First-principles data

At the DFT (r2SCAN) level, a Hf dopant on a Ti site in tetragonal Pt9Ti2Zr [P4/mmm] (1 of 4 replaced) shows an a-axis lattice constant of 3.973 angstrom, a length of lattice vector c of 11.89 angstrom, a ⟨d⟩ from the doped site to its 12 NNs of 2.814 angstrom and a ΔV_atom/V_atom of 1.113 %.
When undoped AgInS2 (chalcopyrite, I-42d) is measured, the band gap is 1.9 eV (direct, at unspecified low temperature, electroreflectance). According to hybrid DFT (HSE06), Lu substituting for Ag in chalcopyrite AgInS2 [I-42d] (25% Lu) has a computed widest band gap in the vicinity of the Fermi level of 0.698 eV and a computed gap between the highest occupied and lowest unoccupied levels of 0.000 eV.
At the DFT (r2SCAN) level, a (11-20) slab of rhombohedral silver gallium ditelluride (AgGaTe2) [R3m] (d_slab = 4.4 Å) shows an ionization potential of 5.77 eV.
According to hybrid DFT (HSE06), Ca2PtAu [Fm-3m] has an average DOS within approximately ±0.4 eV of the Fermi level of 0.390 states/eV per atom.
According to EAM (force field), monoclinic AuAgPd16 [C2/m] has an atomic volume of 14.9 Å³/atom.
According to DFT (r2SCAN), tetragonal SnTi2 (0 0 1) [I4/mmm] (d_slab = 13.5 Å) has a work function φ of 3.58 eV.
As measured, CuO (C2/c) has a Poisson's ratio of 0.31 (polycrystal, measured elastic data extrapolated to full density) and a Debye temperature of 390 K (calorimetric, low-temperature heat capacity). According to SevenNet-0 (machine-learned potential), tetragonal copper monoxide (CuO) [P42/mmc] has a C44 of 4.17 GPa, a polycrystalline Poisson's ratio ν (Hill average) of 0.454, an aggregate compressional wave velocity VP of 5.111 km s⁻¹, a transverse wave speed cT in a polycrystalline solid of 1.491 km s⁻¹ and a Debye temperature ΘD from the average sound velocity of 226.8 K.
Experiment gives SnO2 (P42/mnm) a density of 7 g/cm³ (288 to 298 K). At the DFT (r2SCAN) level, monoclinic tin(IV) oxide (SnO2) [C2/m] shows an a-axis lattice constant of 14.91 angstrom, a b lattice parameter of 3.197 angstrom, a length of lattice vector c of 4.830 angstrom, a theoretical density of 6.529 g cm⁻³, a ⟨dNN⟩ of 2.056 angstrom and a conventional unit-cell parameter β of 92.76 degrees.